compound; space group; case; functional; remark; result; observed
PdSnF6; R-3; -; DFT (r2SCAN); -; net magnetic moment μ 0.0 μ_B/atom; -
Ti3Sn; Cmcm; wavelength: 633, thickness: 10; PBEsol, for the best-conducting or the mean polarisation; above a zero of ε1 at 1.60 eV that is too damped to count; lowest plasmon energy for the most conductive or the average polarisation 17.09 eV; -
rock-salt YSb; Fm-3m; -; DFT (r2SCAN); -; V/N 30 Å^3/atom; volume = 29.28 Å³/atom (diffraction)
Y₂BaO₄; Pnma; -; DFT (r2SCAN); -; "mean sound velocity (Debye average) 3.69 km s⁻¹; max. P-wave velocity V_P over all directions 6.74 km s⁻¹; minimum sound velocity over all directions 3.13 km s⁻¹; polycrystalline acoustic impedance 34.7 MRayl; κ_min (Cahill, 300 K) 0.98 W/(m·K)"; -